At the PET-MAD-S 1.6 (machine-learned potential) level, Ba₃BiCl₃Sb₂Sr₃ [Cm] shows a volume per atom of 38.1 Å³/atom.
In the lab, CoSe2 (Pa-3) shows a volume of 16.76 Å³/atom (diffraction). According to PBEsol, marcasite-type cobalt diselenide has a volume per atom of 16.4 Å³/atom.